DFT results

compound; symmetry; system; measured; theory; remark; result
calciotantite (Ta4CaO11); -; -; static permittivity 52.3 (along c, LCR meter); revPBE; -; static ε_r 53.4
full-Heusler SnTiNi2; -; -; -; r2SCANh; -; net spin moment 0.00 μB per atom
SnIrZr; P-62c; -; SnIrZr (P-62m): volume 18.88 Å³/atom (diffraction); DFT-r2SCAN; -; atomic volume 19.2 Å3/atom
CoSc2; I4/mcm; -; -; DFT-r2SCAN; -; energy of cohesion 4.39 eV/atom
reedmergnerite (NaSi3BO8); -; -; bulk modulus 68.7 GPa (triclinic feldspar, B ordered in T1o, high-pressure powder X-ray diffraction); vdW-DF3-opt2, Reuss's bound, as under hydrostatic pressure; -; bulk modulus K 70 GPa
hcp Lu; -; -; C33 80.9 GPa (single crystal), C44 26.8 GPa (single crystal), C66 28.03 GPa (hcp, single crystal, 198 K); r2SCANh; -; "stiffness matrix element C33 121 GPa; stiffness matrix element C44 39.0 GPa; stiffness matrix element C66 35.1 GPa"
zinc-blende GaAs; F-43m; with r2SCAN cell and atomic positions; band gap 1.5 eV (zincblende); HSE06 with spin-orbit coupling; -; calculated band-gap energy 1.24 eV
L12 PtFe3; Pm-3m; -; volume 14.49 Å³/atom (diffraction); vdW-DF3-opt2; -; atomic volume 12.7 Å3/atom
corundum-type Ti2O3; R-3c; -; volume 10.53 Å³/atom (diffraction); r2SCAN+D4; -; atomic volume 10.2 Å3/atom
perovskite Ni3MgC; -; -; -; vdW-DF2; -; net spin moment 0.00 μB per atom
VCu2RbS4; Ama2; -; a = 7.382, b = 18.187, c = 5.413 Å (293 K, diffraction, on the paper's own axes); revPBE+D3; -; "a 7.178 Å; cell parameter along the b axis 17.913 Å; c-axis lattice parameter 5.331 Å"
Ba6Al4B14O33; P-1; -; -; MS2; -; ΔH_f -2.82 eV/atom
C16 NiZr2; -; -; volume 18.47 Å³/atom (diffraction); LAK; -; atomic volume 19.4 Å3/atom
CrSb2; Pnnm; -; volume 22.59 Å³/atom (diffraction); revPBE+D3; D3 may have made this false; atomic volume 21.9 Å3/atom
K2ZnSn2Se6; P4/ncc; -; volume 29.55 Å³/atom (293 K, diffraction); r2SCAN+D3; -; atomic volume 29.6 Å3/atom
PbLi2GeS4; I-42m; with r2SCAN cell and atomic positions; -; r2SCAN0; -; calculated minimum direct energy gap 4.00 eV
rock-salt CsF; Fm-3m; -; volume 27.11 Å³/atom (diffraction); DFT-r2SCAN; -; atomic volume 27.2 Å3/atom
CrB-type NbB; Cmcm; -; volume 11.39 Å³/atom (diffraction); SCAN; -; atomic volume 11.4 Å3/atom
Ta2Ba3Se9; P2_1/c; -; a = 7.358, b = 12.374, c = 17.593 Å (monoclinic Ba3TM2Se9 type, 273 K, single-crystal XRD, on the paper's own axes); r2SCAN0; -; "a 7.415 Å; cell parameter along the b axis 12.455 Å; c-axis lattice parameter 17.790 Å; lattice angle β 97.65 deg"
hexagonal Pr2O3; -; -; Pr2O3 (P321): volume 15.40 Å³/atom (diffraction); DFT-PBE; -; atomic volume 16.1 Å3/atom
marcasite-type RuAs2; Pnnm; -; -; DFT (LDA); -; ΔH_f -0.43 eV/atom
Tl2S; R3; -; volume 28.71 Å³/atom (diffraction); optB88-vdW; -; atomic volume 30.6 Å3/atom
CuBa2TeO6; C2/m; with r2SCAN cell and atomic positions; -; PBEsol with its own U and V; -; spin moment per Cu atom 0.70 μ_B
zircon-type VEuO4; -; with r2SCAN cell and atomic positions; -; DFT-HSE06; -; calculated band-gap energy 3.43 eV